Simulation summary

Crystal, Space group, System, experiment, Method, Remark, Result
Y2Rh2Zn, Immm, -, -, DFT (r2SCAN), -, density of states within about 0.2 eV of the Fermi energy 0.489 states/eV per atom
A15 V3Ge, Pm-3n, "Nb substituting for Ge, 1 in 8", -, DFT (PBEsol), -, substitutional energy 1.7 eV
high-pressure clinoenstatite (magnesium metasilicate), -, "carbon dopant on an oxygen site (C_O) (4-fold site), x_C = 4.17%", -, v2-sregTM, -, total magnetic moment per cell 2.034 μ_B; maximum atom-resolved spin moment 0.796 μ_B
GaAl4N2P3, "I-4m2, #119", -, -, mBEEF, doubtful: it includes the strain energy of another functional's geometry, ΔHf -0.8 eV/atom
Pb2RuBiO6, -, "(001) film, about 8 Å thick (on the ordered crystal's own axes)", -, hybrid DFT (HSE06), not the ground state; doubtful, electron affinity 3.6 eV
Mg5LaAg4, "P4/mmm, #123", -, -, DFT (PBEsol), -, bulk modulus B0 59 GPa
CuNbO3, "R-3, #148", -, CuNbO3 (C2/m): volume 13.54 Å³/atom (diffraction), DFT (r2SCAN), -, average volume per atom 11 Å3/atom
Y2Cu2Ga, "C2/m, #12", "neutral yttrium vacancy (V_Y), 35-atom supercell, elemental reference states", -, DFT (r2SCAN), -, formation energy 1.9 eV
Mg3Zn3S4Se2, P3m1, -, -, MACE-MPA-0 (machine-learned potential), -, ΔHf -1.1 eV/atom
InSb-IV, Cmcm, "Li substituting for In (site 1 of 2), 1 in 12", -, DFT (PBEsol), -, density of states within about 0.4 eV of the Fermi energy 0.383 states/eV per atom
Sc2PAs, P63/mmc, "(11-20) surface, 3.8 Å film", -, hybrid DFT (HSE06), doubtful: this k-mesh is coarse for a metal, electron affinity 4.3 eV
SrMg2AuGa, "I4mm, #107", "calcium dopant on a magnesium site (Ca_Mg), 1/10 substitution", -, hybrid DFT (HSE06), -, density of states within about 0.4 eV of the Fermi energy 0.514 states/eV per atom